Computed values

* Pd3 V1 [I4/mmm]: WC density of states within about 0.2 eV of the Fermi energy 0.982 states/eV per atom, degree of spin polarisation around E_F 66.58 %, maximum site-projected spin moment 0.983 Bohr magnetons
* Co1 Hf1 Ni1 Si2 [I-4m2]: PW91 density of states within about 0.2 eV of the Fermi energy 0.688 states/eV per atom, degree of spin polarisation around E_F 6.30 %, maximum site-projected spin moment 0.279 Bohr magnetons
* LiAg2H6 [P321]: PBEsol density of states within about 0.2 eV of the Fermi energy 0.121 states/eV per atom
* Ba1 Ca1 O4 Ru1 [I4mm], -3% biaxial strain in (001), no Poisson relaxation: PBEsol density of states within about 0.2 eV of the Fermi energy 0.421 states/eV per atom, strain energy per atom 34.07 meV per atom, average in-plane normal stress (+ tensile, − compressive) -14.53 GPa
* Al5 Cu1 Mo1 W1 [P4/mmm], under +0.75% shear between [110] and [001]: PBEsol density of states within about 0.2 eV of the Fermi energy 0.118 states/eV per atom, strain energy per atom 0.280 meV per atom, stress in shear 0.836 GPa
* In2AsP [P-4m2]: LDA density of states within about 0.2 eV of the Fermi energy 0.396 states/eV per atom, mean Fermi speed 9.615 10⁵ m/s
* In4 N1 P2 Sb1 [R3m], +1% biaxial strain in (0001), no Poisson relaxation: WC density of states within about 0.2 eV of the Fermi energy 0.128 states/eV per atom, strain energy per atom 2.231 meV per atom, average in-plane normal stress (+ tensile, − compressive) 1.336 GPa
* Al1 In1 N1 Sb1 [R3m]: SCAN density of states within about 0.2 eV of the Fermi energy 0.207 states/eV per atom
* germanium-II: PBEsol density of states within about 0.2 eV of the Fermi energy 0.390 states/eV per atom, mean Fermi speed 13.68 10⁵ m/s, shear modulus (VRH average) 40.94 GPa, aggregate Young's modulus Y (VRH) 104.7 GPa, energy relative to the Cmcm phase 73.69 meV per atom, Poisson's ratio ν_H in the Hill approximation 0.279 [observed: Ge (Fd-3m): shear modulus = 55.7 GPa (isotropic average), Young's modulus = 141 GPa (orientation average), Poisson's ratio = 0.27 (298 K)]
* C1 Si1 Ta1 W1 [R3m]: LDA density of states within about 0.2 eV of the Fermi energy 0.731 states/eV per atom, mean Fermi speed 4.172 10⁵ m/s
* A15 Zr3Au, biaxially strained by -2% in the (110) plane: r2SCAN density of states within about 0.2 eV of the Fermi energy 0.936 states/eV per atom
* Cr1 Ge3 La1 [P6_3/mmc]: PBEsol density of states within about 0.2 eV of the Fermi energy 0.341 states/eV per atom, degree of spin polarisation around E_F -57.49 %, maximum site-projected spin moment 1.396 Bohr magnetons [observed: ordered moment = 1.22 μB (hexagonal BaNiO3-type, for Cr, neutron diffraction)]
* Ga1 O6 Sb2 Ti1 [I4/m], P = 12 GPa: MS2 density of states within about 0.2 eV of the Fermi energy 0.257 states/eV per atom
* Au1 Ga1 Se1 Te1 [P-6m2], using the InGaSeTe cell parameters: LDA density of states within about 0.2 eV of the Fermi energy 0.361 states/eV per atom
* HfSn [Pnma]: rev-vdW-DF2 (remark: doubtful) density of states within about 0.2 eV of the Fermi energy 0.233 states/eV per atom
* fcc silver: optB86b-vdW density of states within about 0.2 eV of the Fermi energy 0.266 states/eV per atom, mean Fermi speed 14.16 10⁵ m/s, shear modulus (VRH average) 32.08 GPa, aggregate Young's modulus Y (VRH) 87.53 GPa, C11 130.0 GPa, C12 96.19 GPa [observed: shear modulus = 27 GPa, Young's modulus = 81 GPa (fcc, 293 K), C11 = 124 GPa (single crystal, 300 K), C12 = 93 GPa (cubic, single crystal, 298 K, adiabatic)]
* Cd1 O4 Sn3 [Amm2], using the Sn3ZnO4 cell parameters: PBE+D3(BJ) density of states within about 0.2 eV of the Fermi energy 0.054 states/eV per atom
* In2Al2AsSb3 [Imm2], at 0.5 GPa: PBEsol+D3(BJ) density of states within about 0.2 eV of the Fermi energy 0.477 states/eV per atom
* Au7 Cu3 [C2], biaxially strained by +3% in the (100) plane: PBE+D3(BJ) (remark: doubtful: the k-mesh, or the interpolation on it, may be too coarse) density of states within about 0.2 eV of the Fermi energy 0.348 states/eV per atom
* Ge4 Ta1 W1 [Cmmm]: RPBE density of states within about 0.2 eV of the Fermi energy 0.275 states/eV per atom
* Hf2 Lu1 Zr1 [Pmm2]: PBEsol+U density of states within about 0.2 eV of the Fermi energy 0.779 states/eV per atom, mean Fermi speed 2.864 10⁵ m/s
* Ag2 Mn1 Ni1 [P4/mmm], using the MnNiZn2 cell parameters: r²SCAN+rVV10 density of states within about 0.2 eV of the Fermi energy 0.368 states/eV per atom, mean Fermi speed 6.283 10⁵ m/s, degree of spin polarisation around E_F -25.02 %, maximum site-projected spin moment 3.694 Bohr magnetons
* Co2 Pb1 V1 [Fm-3m]: r2SCAN density of states within about 0.2 eV of the Fermi energy 0.802 states/eV per atom, mean Fermi speed 1.524 10⁵ m/s, degree of spin polarisation around E_F 99.39 %, maximum site-projected spin moment 1.191 Bohr magnetons
* Cu1 Ti1 [P4/nmm], -4.5% biaxial strain in (001), no Poisson relaxation: WC density of states within about 0.2 eV of the Fermi energy 0.521 states/eV per atom, mean Fermi speed 4.495 10⁵ m/s
* Ir1 Rh2 [P-3m1], biaxially strained by -0.8% in the (0001) plane: PBE density of states within about 0.2 eV of the Fermi energy 1.209 states/eV per atom, strain energy per atom 3.668 meV per atom, average in-plane normal stress (+ tensile, − compressive) -5.273 GPa
* Al1 B3 N2 Sb2 [Cm]: r2SCAN density of states within about 0.2 eV of the Fermi energy 0.197 states/eV per atom
* InGaNBi [P3m1], +3.38% shear strain between [11-20] and [1-100]: r²SCAN+rVV10 density of states within about 0.2 eV of the Fermi energy 0.186 states/eV per atom, mean Fermi speed 10.26 10⁵ m/s
* Ge2 Ti1 Zr1 [P-6m2], initial symmetry P3m1: LDA density of states within about 0.2 eV of the Fermi energy 0.213 states/eV per atom, energy relative to the P-6m2 phase 0.40 meV per atom
* body-centered cubic ruthenium: r2SCAN density of states within about 0.2 eV of the Fermi energy 1.806 states/eV per atom, mean Fermi speed 3.931 10⁵ m/s
* CaCdO2 [P4/mmm]: PBE density of states within about 0.2 eV of the Fermi energy 0.086 states/eV per atom
* Cu3 Ni1 Ru1 [I4mm], biaxially strained by -1.6% in the (110) plane: PBEsol density of states within about 0.2 eV of the Fermi energy 1.000 states/eV per atom, strain energy per atom 4.531 meV per atom, average in-plane normal stress (+ tensile, − compressive) -3.850 GPa
* PdO [Fm-3m]: r2SCAN density of states within about 0.2 eV of the Fermi energy 0.617 states/eV per atom, mean Fermi speed 6.628 10⁵ m/s